Relaxed structures from a DFT study of interstitial Au in GeO2 (P3121)

They can include metastable forms and reference structures, such as a clean host or a free molecule. Learned potentials proposed many of the starting structures, and made any amorphous part.

A periodic cell (1 Au, 24 Ge and 48 O atoms, net moment 1 μB), relaxed in DD-RSH-CAM with forces of up to 0.13 eV/Å left:
73
Lattice="-4.9875 -8.6387 0 -9.9751 0 0 0 0 -11.3487" pbc="T T T"
Ge -6.278 -2.249 -11.344
Ge -1.186 -1.955 -11.312
Au -10.181 -8.024 -10.91
O -4.199 -4.801 -10.807
O -9.165 -4.684 -10.784
O -6.907 -0.746 -10.721
O -1.74 -0.437 -10.746
O -13.648 -7.372 -10.087
O -6.288 -3.246 -9.971
O -11.227 -3.046 -9.99
O -8.253 -7.009 -9.705
Ge -10.182 -4.303 -9.462
Ge -5.146 -4.408 -9.429
Ge -7.819 -0.043 -9.402
Ge -7.57 -8.545 -9.346
O -11.162 -5.62 -8.949
O -3.719 -1.125 -8.881
O -6.039 -5.709 -8.815
O -8.856 -1.247 -8.804
O -11.735 -8.179 -8.154
O -4.178 -3.792 -8.159
O -9.28 -3.85 -8.067
O -6.561 -8.283 -7.976
Ge -11.102 -6.674 -7.593
Ge -3.638 -2.271 -7.599
Ge -8.684 -2.356 -7.492
Ge -6.045 -6.735 -7.45
O -2.024 -2.471 -7.069
O -9.511 -6.93 -7.016
O -7.047 -2.535 -7.017
O -4.441 -6.952 -6.902
O -11.957 -6.017 -6.257
O -7.014 -6.078 -6.195
O -4.536 -1.735 -6.237
O -9.525 -1.743 -6.13
Ge -8.638 -6.286 -5.682
Ge -6.138 -1.959 -5.676
Ge -1.197 -1.897 -5.683
Ge -13.524 -6.26 -5.613
O -9.233 -4.761 -5.162
O -4.226 -4.763 -5.133
O -6.717 -0.452 -5.106
O -1.791 -0.416 -5.072
O -11.326 -3.035 -4.415
O -6.223 -3.049 -4.351
O -8.774 -7.359 -4.348
O -13.598 -7.302 -4.256
Ge -10.293 -4.293 -3.892
Ge -5.225 -4.331 -3.804
Ge -12.617 -8.602 -3.734
Ge -7.774 -8.609 -3.743
O -11.325 -5.566 -3.391
O -6.213 -5.618 -3.265
O -8.671 -1.202 -3.184
O -3.795 -1.24 -3.172
O -4.263 -3.87 -2.456
O -9.418 -3.771 -2.52
O -6.802 -8.154 -2.405
O -11.59 -8.13 -2.435
Ge -11.044 -6.547 -2.002
Ge -6.155 -6.651 -1.888
Ge -3.705 -2.362 -1.874
Ge -8.728 -2.346 -1.914
O -9.369 -6.409 -1.655
O -4.533 -6.91 -1.377
O -7.152 -2.753 -1.361
O -2.111 -2.535 -1.288
O -12 -5.998 -0.665
O -9.567 -1.722 -0.552
O -6.985 -6.013 -0.539
O -4.69 -1.881 -0.537
Ge -13.584 -6.286 -0.078
Ge -8.622 -6.236 -0.006

A periodic cell (1 Au, 24 Ge and 48 O atoms, charge -1), relaxed in DD-RSH-CAM with forces of up to 0.12 eV/Å left:
73
Lattice="-4.9875 -8.6387 0 -9.9751 0 0 0 0 -11.3487" pbc="T T T"
Ge -8.627 -6.347 -11.34
Ge -6.214 -1.82 -11.294
O -8.826 -0.692 -10.995
O -4.353 -4.727 -10.875
Ge -10.29 -1.52 -10.901
O -9.24 -4.845 -10.79
O -1.649 -0.438 -10.779
O -6.469 -0.344 -10.469
O -8.663 -7.404 -9.997
O -6.294 -3.02 -10.033
O -13.659 -7.074 -9.855
O -10.813 -2.842 -9.894
Ge -7.926 0 -9.551
Ge -5.279 -4.278 -9.496
Ge -2.676 -0.045 -9.463
Ge -10.057 -4.297 -9.375
O -6.239 -5.592 -8.935
O -11.179 -5.477 -8.859
O -3.632 -1.352 -8.919
O -8.948 -1.113 -8.622
O -6.728 -8.189 -8.107
O -12.005 -8.105 -8.097
O -9.013 -3.895 -8.081
O -4.279 -3.869 -8.146
Ge -11.239 -6.684 -7.617
Ge -6.149 -6.661 -7.594
Ge -3.602 -2.405 -7.566
Ge -8.614 -2.326 -7.486
O -6.942 -2.397 -7.16
O -9.628 -7.05 -7.096
O -4.584 -6.869 -6.953
O -2.005 -2.663 -6.986
O -7.121 -6.091 -6.302
O -12.043 -6 -6.239
O -4.472 -1.788 -6.214
O -9.475 -1.947 -6.047
Ge -8.713 -6.438 -5.782
Ge -6.11 -1.961 -5.735
Ge -3.652 -6.266 -5.65
Ge -11.124 -2.085 -5.604
O -9.393 -4.948 -5.292
O -1.763 -0.579 -5.079
O -6.653 -0.476 -5.076
O -4.264 -4.785 -5.037
O -6.47 -3.209 -4.618
O -8.751 -7.468 -4.408
O -13.658 -7.376 -4.336
O -11.221 -3.171 -4.277
Ge -10.165 -4.457 -3.857
Ge -5.475 -4.389 -3.871
Ge -2.812 -0.122 -3.784
Ge -7.708 -0.043 -3.795
O -6.322 -5.811 -3.402
O -3.856 -1.374 -3.296
O -8.748 -1.297 -3.295
O -11.161 -5.689 -3.194
O -8.955 -4.002 -2.724
O -11.774 -8.259 -2.403
O -6.846 -8.264 -2.434
O -4.947 -3.732 -2.414
Ge -6.205 -6.745 -1.961
Ge -8.697 -2.446 -2.018
Ge -11.145 -6.775 -1.864
Ge -3.832 -2.474 -1.905
O -4.599 -6.9 -1.358
O -9.555 -6.972 -1.291
O -7.228 -2.458 -1.187
Au -12.026 -3.681 -1.113
O -10.135 -2.276 -1.105
O -4.69 -1.595 -0.664
O -12.084 -6.083 -0.587
O -7.065 -6.08 -0.628
Ge -3.746 -6.262 0.001

A periodic cell (24 Ge and 48 O atoms), relaxed in HSE06 with forces of up to 0.13 eV/Å left:
72
Lattice="-4.9875 -8.6387 0 -9.9751 0 0 0 0 -11.3487" pbc="T T T"
Ge -13.584 -6.27 -11.336
Ge -8.604 -6.266 -11.337
Ge -11.085 -1.94 -11.338
Ge -6.093 -1.949 -11.339
O -9.218 -4.734 -10.801
O -4.197 -4.731 -10.792
O -6.706 -0.411 -10.823
O -1.711 -0.398 -10.813
O -13.741 -7.357 -9.985
O -8.759 -7.36 -9.99
O -11.243 -3.013 -9.973
O -6.232 -3.016 -9.97
Ge -7.709 -0.003 -9.458
Ge -2.728 0 -9.456
Ge -10.224 -4.314 -9.443
Ge -5.214 -4.319 -9.438
O -3.73 -1.326 -8.952
O -11.248 -5.615 -8.923
O -6.243 -5.621 -8.929
O -8.714 -1.32 -8.937
O -11.722 -8.219 -8.078
O -6.756 -8.211 -8.066
O -9.248 -3.897 -8.062
O -4.251 -3.899 -8.051
Ge -11.109 -6.682 -7.552
Ge -6.116 -6.682 -7.553
Ge -8.612 -2.367 -7.552
Ge -3.623 -2.358 -7.555
O -9.466 -6.911 -7.037
O -4.476 -6.917 -7.035
O -6.986 -2.636 -7.01
O -1.993 -2.601 -7.014
O -11.96 -6.029 -6.178
O -6.968 -6.035 -6.178
O -9.473 -1.682 -6.202
O -4.493 -1.676 -6.209
Ge -8.612 -6.258 -5.668
Ge -3.626 -6.259 -5.664
Ge -6.121 -1.939 -5.67
Ge -1.128 -1.927 -5.662
O -9.232 -4.721 -5.153
O -4.254 -4.722 -5.152
O -6.761 -0.405 -5.173
O -1.748 -0.39 -5.149
O -13.731 -7.314 -4.283
O -8.746 -7.312 -4.285
O -11.218 -2.983 -4.279
O -6.228 -2.978 -4.277
Ge -12.702 -8.618 -3.78
Ge -7.717 -8.612 -3.771
Ge -10.206 -4.298 -3.772
Ge -5.223 -4.3 -3.769
O -3.744 -1.284 -3.256
O -11.247 -5.58 -3.239
O -6.259 -5.59 -3.241
O -8.733 -1.274 -3.236
O -11.676 -8.209 -2.435
O -6.721 -8.201 -2.403
O -9.195 -3.894 -2.412
O -4.218 -3.891 -2.405
Ge -11.087 -6.67 -1.889
Ge -6.11 -6.663 -1.877
Ge -8.587 -2.356 -1.88
Ge -3.602 -2.352 -1.889
O -9.441 -6.885 -1.384
O -4.463 -6.88 -1.377
O -6.95 -2.599 -1.359
O -1.962 -2.579 -1.366
O -11.938 -6.064 -0.495
O -6.958 -6.035 -0.49
O -9.435 -1.72 -0.496
O -4.457 -1.708 -0.513

A periodic cell (1 Au, 24 Ge and 48 O atoms, net moment 1 μB), relaxed in HSE06 with forces of up to 0.10 eV/Å left:
73
Lattice="-4.9875 -8.6387 0 -9.9751 0 0 0 0 -11.3487" pbc="T T T"
Ge -6.219 -1.966 -11.323
Ge -1.096 -1.832 -11.286
Ge -13.589 -6.416 -11.23
O -9.26 -4.758 -10.876
O -4.131 -4.801 -10.794
O -6.904 -0.498 -10.759
O -1.657 -0.305 -10.729
O -6.242 -3.086 -10
O -11.23 -3.001 -10.004
O -8.721 -7.295 -9.931
O -13.902 -7.427 -9.842
Ge -10.213 -4.328 -9.484
Ge -5.176 -4.346 -9.474
Ge -7.707 -8.586 -9.383
Ge -7.805 -0.036 -9.356
O -6.177 -5.671 -8.977
O -11.258 -5.594 -8.93
O -3.713 -1.3 -8.94
O -8.819 -1.345 -8.849
O -11.723 -8.218 -8.063
O -9.19 -3.964 -8.123
O -4.236 -3.893 -8.079
O -6.738 -8.208 -7.992
Ge -11.092 -6.672 -7.57
Ge -6.037 -6.676 -7.567
Ge -3.607 -2.361 -7.561
Ge -8.617 -2.445 -7.517
O -9.448 -6.938 -7.066
O -6.95 -2.604 -7.062
O -4.423 -6.922 -6.993
O -1.972 -2.611 -7.036
O -6.906 -5.934 -6.262
O -11.937 -5.969 -6.223
O -4.468 -1.694 -6.202
O -9.451 -1.81 -6.135
Ge -8.543 -6.207 -5.766
Ge -6.114 -1.921 -5.695
Ge -13.547 -6.23 -5.638
Ge -11.098 -2.02 -5.634
O -9.15 -4.649 -5.307
O -6.75 -0.392 -5.185
O -4.175 -4.686 -5.108
O -1.685 -0.465 -5.117
O -8.565 -7.208 -4.354
O -13.682 -7.282 -4.261
O -11.256 -3.13 -4.297
O -6.25 -2.979 -4.317
Ge -10.159 -4.438 -3.894
Ge -12.681 -8.618 -3.774
Ge -7.652 -8.551 -3.799
Ge -5.207 -4.252 -3.775
O -10.901 -5.989 -3.606
O -8.755 -1.276 -3.291
O -3.825 -1.109 -3.287
O -6.173 -5.578 -3.228
O -9.148 -3.941 -2.539
O -11.696 -8.266 -2.392
O -6.676 -8.187 -2.405
O -4.278 -3.703 -2.398
Ge -8.615 -2.39 -1.968
Ge -11.05 -6.703 -1.912
Ge -6.075 -6.649 -1.861
Ge -3.781 -2.115 -1.892
O -9.405 -7.035 -1.363
Au -11.766 -4.453 -1.424
O -6.995 -2.626 -1.385
O -4.45 -6.924 -1.323
O -2.116 -2.299 -1.315
O -9.475 -1.756 -0.58
O -6.959 -6.006 -0.507
O -4.597 -1.575 -0.476
O -11.883 -6.568 -0.2
Ge -8.602 -6.299 -0.012

A periodic cell (1 Au, 24 Ge and 48 O atoms, charge +2, atomic moments summing to 0.9 μB), relaxed in r2SCAN with forces of up to 0.23 eV/Å left:
73
Lattice="-4.9875 -8.6387 0 -9.9751 0 0 0 0 -11.3487" pbc="T T T"
Ge -13.694 -6.52 -11.267
Ge -8.573 -6.269 -11.33
Ge -6.119 -1.95 -11.334
Ge -1.008 -1.7 -11.268
O -4.129 -4.847 -10.852
O -9.338 -4.733 -10.917
O -6.773 -0.4 -10.828
O -1.674 -0.191 -10.75
O -11.299 -3.043 -10.123
O -6.21 -3.054 -9.973
O -8.805 -7.266 -9.899
O -13.836 -7.475 -9.832
Ge -5.167 -4.368 -9.461
Ge -7.753 -8.564 -9.356
Ge -10.243 -4.335 -9.44
Ge -7.714 -0.106 -9.361
O -6.202 -5.707 -8.995
O -11.331 -5.636 -8.969
O -3.729 -1.348 -9.001
O -8.758 -1.442 -8.921
O -9.229 -4.009 -8.052
O -4.144 -3.982 -8.084
O -11.661 -8.297 -8.024
O -6.752 -8.243 -7.951
Ge -11.074 -6.7 -7.564
Ge -3.552 -2.401 -7.587
Ge -6.05 -6.684 -7.527
Ge -8.568 -2.472 -7.496
O -9.378 -6.886 -7.131
O -6.885 -2.732 -7.06
O -1.868 -2.615 -7.113
O -4.384 -6.947 -7.036
O -6.887 -5.924 -6.167
O -4.38 -1.712 -6.193
O -11.847 -6.04 -6.119
O -9.377 -1.767 -6.098
Ge -8.57 -6.182 -5.732
Ge -11.074 -1.952 -5.667
Ge -6.047 -1.971 -5.701
Ge -13.53 -6.255 -5.643
O -6.745 -0.41 -5.277
O -9.228 -4.643 -5.174
O -1.684 -0.354 -5.208
O -4.147 -4.674 -5.147
O -8.762 -7.215 -4.31
O -11.334 -3.016 -4.263
O -13.707 -7.309 -4.23
O -6.202 -2.95 -4.233
Ge -7.713 -8.548 -3.87
Ge -7.75 -0.089 -3.875
Ge -10.246 -4.316 -3.789
Ge -5.165 -4.288 -3.768
O -3.857 -1.18 -3.399
O -6.209 -5.601 -3.252
O -8.796 -1.393 -3.334
O -11.298 -5.613 -3.109
O -11.649 -8.463 -2.479
O -6.773 -8.256 -2.402
O -4.126 -3.809 -2.378
O -9.345 -3.917 -2.31
Ge -10.983 -6.953 -1.962
Ge -3.719 -2.136 -1.964
Ge -6.119 -6.709 -1.894
Ge -8.572 -2.385 -1.899
O -9.347 -7.057 -1.38
O -4.469 -7.086 -1.385
O -6.917 -2.67 -1.391
O -1.983 -2.32 -1.369
Au -11.897 -4.327 -0.938
O -11.958 -6.335 -0.512
O -6.916 -5.991 -0.486
O -9.349 -1.594 -0.503
O -4.47 -1.574 -0.496

A periodic cell (24 Ge and 48 O atoms), relaxed in DD-RSH-CAM with forces of up to 0.12 eV/Å left:
72
Lattice="-4.9875 -8.6387 0 -9.9751 0 0 0 0 -11.3487" pbc="T T T"
Ge -13.592 -6.285 -11.334
Ge -8.615 -6.284 -11.337
Ge -11.098 -1.966 -11.335
Ge -6.101 -1.968 -11.337
O -9.219 -4.788 -10.767
O -4.194 -4.78 -10.756
O -6.7 -0.46 -10.781
O -1.71 -0.456 -10.779
O -13.698 -7.384 -10.016
O -8.721 -7.392 -10.028
O -11.203 -3.045 -10.002
O -6.191 -3.047 -10.005
Ge -7.692 -0.006 -9.453
Ge -2.712 -0.004 -9.456
Ge -10.208 -4.318 -9.443
Ge -5.196 -4.321 -9.437
O -11.21 -5.594 -8.892
O -6.2 -5.602 -8.9
O -8.678 -1.297 -8.908
O -3.691 -1.304 -8.92
O -11.728 -8.17 -8.105
O -6.763 -8.163 -8.099
O -4.256 -3.851 -8.079
O -9.253 -3.848 -8.094
Ge -11.123 -6.666 -7.552
Ge -6.133 -6.666 -7.552
Ge -8.627 -2.349 -7.551
Ge -3.639 -2.342 -7.553
O -9.515 -6.894 -7.003
O -4.528 -6.9 -6.998
O -7.038 -2.611 -6.972
O -2.044 -2.576 -6.976
O -12.011 -6.052 -6.213
O -7.021 -6.051 -6.215
O -9.524 -1.698 -6.238
O -4.545 -1.698 -6.242
Ge -8.63 -6.273 -5.668
Ge -3.643 -6.276 -5.663
Ge -6.137 -1.954 -5.666
Ge -1.143 -1.938 -5.661
O -9.246 -4.768 -5.128
O -4.262 -4.773 -5.123
O -6.763 -0.45 -5.137
O -1.752 -0.432 -5.116
O -13.692 -7.336 -4.312
O -8.706 -7.33 -4.314
O -11.177 -2.999 -4.308
O -6.188 -3.003 -4.307
Ge -12.685 -8.615 -3.776
Ge -7.701 -8.606 -3.769
Ge -10.189 -4.292 -3.773
Ge -5.203 -4.298 -3.767
O -6.212 -5.562 -3.205
O -11.206 -5.548 -3.205
O -3.703 -1.255 -3.221
O -8.693 -1.244 -3.201
O -11.676 -8.152 -2.465
O -9.185 -3.841 -2.453
O -6.723 -8.149 -2.431
O -4.209 -3.843 -2.441
Ge -11.096 -6.648 -1.89
Ge -6.121 -6.644 -1.874
Ge -8.595 -2.337 -1.879
Ge -3.612 -2.336 -1.889
O -9.483 -6.856 -1.355
O -4.509 -6.861 -1.335
O -6.99 -2.57 -1.329
O -2.004 -2.556 -1.338
O -11.981 -6.082 -0.53
O -7.001 -6.057 -0.519
O -9.486 -1.754 -0.53
O -4.497 -1.737 -0.544

A periodic cell (1 Au, 24 Ge and 48 O atoms, charge +2, atomic moments summing to 0.9 μB), relaxed in r2SCAN:
73
Lattice="-4.9875 -8.6387 0 -9.9751 0 0 0 0 -11.3487" pbc="T T T"
Ge -11.084 -1.953 -11.344
O -4.189 -4.659 -10.849
O -9.179 -4.58 -10.848
O -6.969 -0.538 -10.822
O -1.618 -0.336 -10.846
Au -10.26 -8.131 -10.396
O -8.506 -7.184 -9.973
O -6.363 -3.076 -9.951
O -13.881 -7.296 -9.949
O -11.312 -3.008 -9.943
Ge -7.479 -8.601 -9.384
Ge -10.236 -4.302 -9.44
Ge -5.219 -4.327 -9.449
Ge -7.994 -0.028 -9.368
O -11.177 -5.741 -9.027
O -3.723 -1.16 -8.963
O -6.236 -5.667 -8.946
O -8.969 -1.363 -8.867
O -11.673 -8.271 -8.209
O -4.224 -3.856 -8.081
O -6.567 -8.246 -7.953
O -9.257 -3.999 -8.009
Ge -3.612 -2.292 -7.572
Ge -11.081 -6.704 -7.535
Ge -6.026 -6.632 -7.481
Ge -8.66 -2.438 -7.468
O -9.411 -6.993 -7.066
O -6.946 -2.561 -7.113
O -1.936 -2.514 -7.097
O -4.343 -6.86 -7.039
O -11.868 -5.972 -6.153
O -4.458 -1.606 -6.192
O -6.93 -5.953 -6.139
O -9.437 -1.719 -6.068
Ge -8.605 -6.238 -5.67
Ge -6.126 -1.876 -5.701
Ge -13.535 -6.182 -5.604
Ge -1.162 -1.885 -5.636
O -9.284 -4.673 -5.23
O -4.185 -4.599 -5.173
O -6.782 -0.309 -5.228
O -1.766 -0.309 -5.145
O -11.367 -2.987 -4.272
O -6.313 -2.932 -4.301
O -13.745 -7.248 -4.217
O -8.796 -7.233 -4.221
Ge -12.727 -8.619 -3.779
Ge -10.31 -4.321 -3.841
Ge -5.253 -4.244 -3.808
Ge -7.764 -8.581 -3.747
O -6.251 -5.63 -3.377
O -11.326 -5.657 -3.288
O -8.823 -1.288 -3.308
O -3.843 -1.253 -3.257
O -11.668 -8.3 -2.384
O -9.326 -3.983 -2.409
O -6.762 -8.211 -2.335
O -4.32 -3.889 -2.347
Ge -6.015 -6.664 -1.979
Ge -8.686 -2.41 -1.967
Ge -11.084 -6.71 -1.911
Ge -3.674 -2.326 -1.874
O -7.017 -2.747 -1.495
O -4.363 -6.926 -1.44
O -2.014 -2.579 -1.364
O -9.43 -6.978 -1.241
O -6.792 -5.864 -0.578
O -9.414 -1.747 -0.499
O -4.602 -1.663 -0.486
O -11.87 -6.152 -0.415
Ge -8.437 -6.043 -0.079
Ge -6.254 -2.134 -0.065
Ge -3.612 -6.239 -0.005

A periodic cell (1 Au, 24 Ge and 48 O atoms, atomic moments summing to 0.8 μB), relaxed in r2SCAN with forces of up to 0.11 eV/Å left:
73
Lattice="-4.9875 -8.6387 0 -9.9751 0 0 0 0 -11.3487" pbc="T T T"
Ge -3.771 -6.507 -11.345
Ge -8.604 -6.228 -11.272
Ge -11.044 -1.916 -11.319
O -4.27 -4.885 -10.87
O -6.672 -0.406 -10.868
O -1.726 -0.319 -10.883
O -9.143 -4.643 -10.724
O -6.212 -3.034 -9.972
O -13.834 -7.508 -9.915
O -8.804 -7.34 -9.921
O -10.964 -2.614 -9.597
Ge -5.226 -4.391 -9.46
Ge -2.73 -0.019 -9.471
Ge -10.205 -4.196 -9.354
Ge -7.664 -0.095 -9.442
O -6.288 -5.696 -8.954
O -11.295 -5.547 -8.977
O -3.751 -1.383 -9.014
O -8.598 -1.471 -8.931
O -11.654 -8.234 -8.082
O -4.178 -4.001 -8.094
O -6.756 -8.303 -8.027
O -9.174 -4.032 -7.919
Ge -11.081 -6.644 -7.605
Ge -3.562 -2.424 -7.602
Ge -6.102 -6.745 -7.543
Ge -8.534 -2.455 -7.476
O -4.421 -6.966 -7.07
O -9.402 -6.859 -7.131
O -6.862 -2.724 -7.011
O -1.922 -2.697 -7.037
O -11.896 -6.008 -6.17
O -9.407 -1.673 -6.151
O -4.378 -1.687 -6.217
O -6.905 -6.016 -6.147
Ge -13.569 -6.252 -5.682
Ge -8.605 -6.168 -5.723
Ge -11.082 -1.941 -5.671
Ge -6.026 -1.94 -5.673
O -6.741 -0.381 -5.274
O -4.244 -4.691 -5.198
O -1.744 -0.362 -5.211
O -9.187 -4.613 -5.143
O -8.86 -7.253 -4.353
O -13.73 -7.308 -4.272
O -11.303 -3.013 -4.283
O -6.225 -2.939 -4.235
Ge -7.826 -8.594 -3.889
Ge -7.738 -0.053 -3.859
Ge -10.235 -4.306 -3.756
Ge -5.207 -4.294 -3.772
O -3.954 -1.24 -3.426
O -11.272 -5.658 -3.265
O -6.291 -5.584 -3.282
O -8.769 -1.373 -3.335
O -11.651 -8.385 -2.478
O -6.91 -8.195 -2.445
O -4.141 -3.889 -2.418
O -9.268 -3.924 -2.327
Ge -11.06 -6.829 -1.958
Ge -3.605 -2.247 -2.015
Ge -6.211 -6.692 -1.915
Ge -8.591 -2.355 -1.872
O -1.865 -2.101 -1.721
O -4.552 -7.08 -1.451
O -9.422 -6.899 -1.351
O -6.916 -2.662 -1.411
O -12.042 -6.335 -0.531
O -6.948 -5.99 -0.474
Au -11.719 -4.17 -0.491
O -4.4 -1.701 -0.537
O -9.366 -1.581 -0.493
Ge -6.06 -1.978 -0.028
